When Ti2SSeTe2 (P3m1) (-3.6% biaxial strain in the (0001) plane, other dimensions held) is calculated with rVV10, the D(E) averaged from about 0.2 eV below to about 0.2 eV above E<sub>F</sub> is 0.504 states/eV per atom, the total energy per atom referenced to zero strain is 24.89 meV atom⁻¹ and the mean biaxial stress (tension positive) is -4.714 GPa. We ran PBEsol on BiMoN<sub>3</sub> (Pmc2<sub>1</sub>, #26) (remark: doubtful: two programs disagree under PBEsol) and found that its ΔE<sub>f</sub> is 0.11 eV/atom. We ran rVV10 on HfPtS<sub>4</sub> (P-3m1, #164) (remark: without LO-TO splitting) and found that its highest optical phonon frequency at Γ is 323 cm-1. When NaVNiAs2 (I-4m2) is calculated with HSE06, the calculated E<sub>g</sub> is 0.00 eV. We ran HSE06 on ZnTeO<sub>4</sub> (P2/c, #13) ((010)-plane biaxial strain: +3.6%, cell clamped out of plane) and found that its avg. NN distance r<sub>NN</sub> is 1.943 Å, its minimum first-shell coordination distance d<sub>min</sub> of O is 1.869 Å and its distance from oxygen to the furthest atom in its first coordination sphere is 2.320 Å. We ran r²SCAN on Ru<sub>5</sub>Ag<sub>3</sub> (Amm2, #38) and found that its density ρ is 11.31 g/cm^3, its avg. NN distance r<sub>NN</sub> is 2.501 Å, its unit cell dimension a is 4.439 Å, its lattice parameter b is 5.472 Å, its lattice constant c is 10.03 Å and its average distance from the Ag site to its 12 nearest neighbors is 2.819 Å. When YMoN<sub>3</sub> (Ama2, #40) is calculated with PET-MAD-S 1.6 (machine-learned potential), the ΔE<sub>f</sub> is -1.13 eV/atom. When Ge<sub>2</sub>SnS<sub>2</sub>Se<sub>4</sub> (P3m1, #156) is calculated with rVV10, the elastic stiffness c44 is 7.44 GPa and the Poisson's ratio (Hill) is 0.322. We ran SevenNet-0 (machine-learned potential) on YGaF<sub>6</sub> (Fm-3m, #225) and found that its bulk modulus B<sub>0</sub> is 93 GPa. We ran r²SCAN+D3(BJ) on Bi<sub>2</sub>OS<sub>2</sub> (P4/nmm, #129) ((110)-plane biaxial strain: -1.5%) and found that its total energy per atom referenced to zero strain is 5.291 meV atom⁻¹ and its mean biaxial stress (tension positive) is -2.708 GPa. We ran r²SCAN on HgPbZn3S3Te2 (Cm) and found that its hole eff. mass (directional harmonic avg.) is 0.369 m_0. We ran HSE06 on Al<sub>4</sub>CO<sub>4</sub> (Cmc2<sub>1</sub>, #36) and found that its calculated E<sub>g</sub> (direct) is 5.297 eV. We ran LDA on PbCdSn<sub>2</sub>Se<sub>4</sub> (Pmmm, #47) ([100]–[010] shear strain: +3.38%) and found that its calculated E<sub>g</sub> is 0.00 eV. When TiCr3Al2 (P4/mmm) is calculated with r²SCAN (remark: doubtful), the average volume per atom is 14.4 Å³ per atom. When ordered Mg<sub>0.25</sub>Zn<sub>0.75</sub>S<sub>0.5</sub>Se<sub>0.5</sub> (R3m, #160) (uniaxial [0001] strain of -0.5%) is calculated with r²SCAN (remark: without LO-TO splitting), the highest optical phonon frequency at Γ is 383 cm-1. When AlCrO<sub>2</sub>Cl<sub>2</sub> (Pmm2, #25) is calculated with HSE06+BSE, the binding energy E<sub>bind</sub> of the lowest momentum-direct exciton is 2.631 eV and the E<sub>X</sub> (lowest bright state) is 3.291 eV. We ran SOGGA on SrLaPt<sub>2</sub>P<sub>2</sub> (P-3m1, #164) and found that its D(E) averaged from about 0.2 eV below to about 0.2 eV above E<sub>F</sub> is 0.228 states/eV per atom. When La<sub>2</sub>Rh<sub>3</sub>Ge (R-3m, #166) is calculated with vdW-DF-cx (remark: doubtful: it includes the strain energy of another functional's geometry), the ΔE<sub>f</sub> is -0.84 eV/atom. We ran PET-MAD-S 1.6 (machine-learned potential) on Li2CdF6 (Fm-3m) (remark: without LO-TO splitting) and found that its highest optical phonon frequency at Γ is 526 cm-1. We ran LDA on double perovskite Ba<sub>2</sub>MgTeO<sub>6</sub> and found that its average volume per atom is 12.9 Å³ per atom. When GaAs (P6<sub>3</sub>/mmc, #194) is calculated with PBEsol (remark: without LO-TO splitting), the highest optical phonon frequency at Γ is 160 cm-1. In the lab, GaAs (F-43m) shows a highest zone-centre phonon of 269.1 cm⁻¹ (polycrystal, 295 K, micro-Raman). We ran MACE-MPA-0+D3(BJ) (machine-learned potential) on ordered ZnS<sub>0.75</sub>Te<sub>0.25</sub> (I-42m, #121) and found that its bulk modulus B<sub>0</sub> is 68 GPa. We ran rev-vdW-DF2 on Lu<sub>2</sub>ZnIn (P4/mmm, #123) and found that its D(E) averaged from about 0.4 eV below to about 0.4 eV above E<sub>F</sub> is 0.625 states/eV per atom. We ran PBEsol on LaScRhSi<sub>2</sub> (I-4m2, #119) and found that its ΔE<sub>f</sub> is -0.94 eV/atom.